DFT results

formula & symmetry & case & experiment & theory & E$_f$ [eV/atom] \\
\hline
Cs16NaAg7Nd8Br48 & Fm-3m & - & - & HSEsol & -1.78 \\
LaCd$_3$As$_3$ & Cmcm & - & - & DFT-r2SCAN & -0.69 \\
MnP-type palladium monogermanide & Pnma & - & - & revTPSS & -0.51 \\
Zr4MoZn3 & Im-3m & - & - & DFT-r2SCAN & -0.23 \\
CuPtSbS2 & Pnma & - & - & r2SCAN+rVV10 & -0.37 \\
CaPd$_2$Cu & I4/mmm & - & - & DFT-r2SCAN & -0.38 \\
Ti2Ga & P63/mmc & - & formation enthalpy = -117 kJ/mol (powder, 298 K, direct synthesis calorimetry) & revTPSS & -0.47 \\
BaCd$_2$O$_3$ & Pmmn & - & - & DFT-r2SCAN & -1.77 \\
HfSe & Fm$\bar{3}$m & without spin polarization & - & DFT-r2SCAN & -0.80 \\
InSbSe3 & Pnma & - & - & HSE06+D3 & -0.47 \\
Ta$_3$MoN$_2$ & P4mm & - & - & DFT-r2SCAN & -0.89 \\
ZrGa & I4$_1$/amd & - & - & DFT-r2SCAN & -0.72 \\
Zr$_3$SnO$_7$ & P2$_1$ & - & - & DFT-r2SCAN & -3.21 \\
La11Ni4In9 & Cmmm & - & - & DFT-r2SCAN & -0.58 \\
cubic Laves phase ScNi$_2$ & - & - & formation enthalpy = -129 kJ/mol, or -0.4457 eV/atom (powder, direct synthesis calorimetry) & DFT-r2SCAN & -0.49 \\
Sr$_2$Bi$_3$ & Pnna & - & - & DFT-r2SCAN & -0.84 \\
Zr$_{12}$Fe$_{11}$Si$_{12}$ & Pm & without spin polarization & - & DFT-r2SCAN & -0.60 \\
LuPtP & Pnma & - & - & DFT-r2SCAN & -1.35 \\
Pb$_3$Te$_4$ & C2/m & without spin polarization & - & r2SCAN+rVV10 & -0.34 \\
LiH2SeI & P21 & - & - & r2SCAN+D4 & -0.56 \\
Pr2GeS & R-3m & - & - & DFT-r2SCAN & -1.67 \\
Cd2ZnSe3 & Cc & - & - & DFT-r2SCAN & -0.79 \\
TiPd$_3$Al & Cmcm & - & - & DFT-r2SCAN & -0.76 \\
α-strontium cyanamide & - & - & SrCN2 (phase not stated): formation enthalpy = -72.5 kcal/mol (298 K) & r2SCAN+rVV10 & -1.01 \\
Ti$_{15}$ReN$_8$ & Imm2 & - & - & DFT-r2SCAN & -1.38 \\
ErAgTe$_2$ & P$\bar{4}$2$_1$m & - & - & r2SCAN+rVV10 & -1.05 \\
Re$_2$C & Pbcn & - & - & DFT-r2SCAN & 0.31 \\
Pt$_{15}$CdSi$_8$ & I$\bar{4}$m2 & - & - & DFT-r2SCAN & -0.67 \\
PrMg3Ru & P21/m & no spin & - & DFT-r2SCAN & -0.10 \\
sodium hexafluoroindate & P2$_1$/c & - & - & r2SCAN+rVV10 & -2.97 \\
Bi$_{16}$GeO$_{19}$(SO$_3$)$_7$ & P1 & - & - & DFT-HSE06 & -1.21 \\
Co$_6$Ga$_5$Ge & Cmmm & - & - & DFT-r2SCAN & -0.15 \\